Computed values

VTiCN (R3m, no. 160), -0.5% uniaxial strain along [0001] by PBE -> density of states N(E) averaged over approximately EF ± 0.2 eV 0.402 states/eV per atom, mean carrier speed at the Fermi energy 4.507 10⁵ m/s
Ni2SO (P4/mmm) by PBE (remark: doubtful) -> density of states N(E) averaged over approximately EF ± 0.2 eV 0.801 states/eV per atom, mean carrier speed at the Fermi energy 4.750 10⁵ m/s
AgIn3 (Cmmm) by TPSS -> density of states N(E) averaged over approximately EF ± 0.2 eV 0.398 states/eV per atom, mean carrier speed at the Fermi energy 11.35 10⁵ m/s
ordered W₀.₅Mo₀.₅N (P3̄m1, no. 164), +0.8% biaxial strain in the (0001) plane by PBE -> density of states N(E) averaged over approximately EF ± 0.2 eV 0.450 states/eV per atom, mean carrier speed at the Fermi energy 7.131 10⁵ m/s, energy relative to the unstrained structure 2.529 meV atom⁻¹, mean in-plane stress (negative in compression) 4.989 GPa
LaTi2ScO6 (Cm) by r2SCAN -> density of states N(E) averaged over approximately EF ± 0.2 eV 0.356 states/eV per atom
NbO₂ (I4₁/amd, no. 141), at 3 GPa by PBE -> density of states N(E) averaged over approximately EF ± 0.2 eV 0.252 states/eV per atom
SmRuSi (P4/nmm, no. 129), +2.4% biaxial strain in the (001) plane, other dimensions held by PBEsol -> density of states N(E) averaged over approximately EF ± 0.2 eV 3.751 states/eV per atom, spin polarization P close to the Fermi level 92.24 %, largest on-site spin moment 5.502 μB, energy relative to the unstrained structure 16.08 meV atom⁻¹, mean in-plane stress (negative in compression) 5.498 GPa
LuZnSn (Ima2, no. 46) by PBEsol -> density of states N(E) averaged over approximately EF ± 0.2 eV 0.542 states/eV per atom
LiIrGa2 (Fm-3m), +3% biaxial strain in the (001) plane by BLYP -> density of states N(E) averaged over approximately EF ± 0.2 eV 0.437 states/eV per atom, mean carrier speed at the Fermi energy 7.031 10⁵ m/s, mean in-plane stress (negative in compression) 1.962 GPa
TiPtAl₂ (Fm3̄m, no. 225), +1% uniaxial strain along [110] by LDA -> density of states N(E) averaged over approximately EF ± 0.2 eV 0.893 states/eV per atom, mean carrier speed at the Fermi energy 2.425 10⁵ m/s, spin polarization P close to the Fermi level 40.94 %, largest on-site spin moment 1.335 μB
Fe6PtCo (P4/mmm) by PBE -> density of states N(E) averaged over approximately EF ± 0.2 eV 0.540 states/eV per atom, spin polarization P close to the Fermi level -37.76 %, largest on-site spin moment 2.823 μB
ZrTi₂N₃ (P3̄m1, no. 164) by PBEsol -> density of states N(E) averaged over approximately EF ± 0.2 eV 0.361 states/eV per atom
MoAs (I4₁md, no. 109) by PBE -> density of states N(E) averaged over approximately EF ± 0.2 eV 0.702 states/eV per atom, mean carrier speed at the Fermi energy 3.413 10⁵ m/s
ordered VSe₀.₅S₀.₅ (Pmmn, no. 59), +1.6% biaxial strain in the (010) plane by PBE -> density of states N(E) averaged over approximately EF ± 0.2 eV 0.872 states/eV per atom
Ag₆AlSb (Pmm2, no. 25) by LDA -> density of states N(E) averaged over approximately EF ± 0.2 eV 0.252 states/eV per atom
HfMo3N4 (P2/m) by PBEsol -> density of states N(E) averaged over approximately EF ± 0.2 eV 0.447 states/eV per atom
AgAuO (P4/mmm, no. 123), at 2.5 GPa by LDA -> density of states N(E) averaged over approximately EF ± 0.2 eV 0.234 states/eV per atom, mean carrier speed at the Fermi energy 7.749 10⁵ m/s
Al (Fm-3m) by PBE -> density of states N(E) averaged over approximately EF ± 0.2 eV 0.384 states/eV per atom, mean carrier speed at the Fermi energy 15.10 10⁵ m/s, shear modulus (VRH average) 31.07 GPa, VRH Young's modulus 82.47 GPa, C11 114.2 GPa, C12 62.35 GPa; vs expt.: shear modulus 26 GPa (typical value), Young's modulus 71 GPa (face-centered cubic), C11 106.8 GPa (fcc, 298 K), C12 61 GPa (fcc, single crystal, 298 K)
ZrNbSe₄ (P3̄m1, no. 164) by LDA -> density of states N(E) averaged over approximately EF ± 0.2 eV 0.483 states/eV per atom
Zr₂PtNiSi₄ (Pm, no. 6) by LDA -> density of states N(E) averaged over approximately EF ± 0.2 eV 0.353 states/eV per atom
CoNi4Cu5 (P-6m2) by PBE -> density of states N(E) averaged over approximately EF ± 0.2 eV 0.888 states/eV per atom, spin polarization P close to the Fermi level -24.47 %, largest on-site spin moment 1.647 μB
PtFe (Pm3̄m, no. 221), on the lattice of CoFe by RPBE -> density of states N(E) averaged over approximately EF ± 0.2 eV 1.254 states/eV per atom, mean carrier speed at the Fermi energy 3.491 10⁵ m/s, spin polarization P close to the Fermi level -63.15 %, largest on-site spin moment 2.647 μB; vs expt.: unstrained PtFe (P4/mmm): ordered moment 2.8 μB (for Fe)
CoNiPBr (P3m1, no. 156) by revPBE (remark: doubtful) -> density of states N(E) averaged over approximately EF ± 0.2 eV 0.573 states/eV per atom, spin polarization P close to the Fermi level -30.36 %
VB₂ (P6/mmm, no. 191), on the lattice of TaB2 by PBE -> density of states N(E) averaged over approximately EF ± 0.2 eV 0.625 states/eV per atom, mean carrier speed at the Fermi energy 3.626 10⁵ m/s, shear modulus (VRH average) 139.2 GPa, VRH Young's modulus 313.0 GPa, C11 434.9 GPa, C12 38.74 GPa; vs expt.: unstrained VB2 (P6/mmm): Young's modulus 510 GPa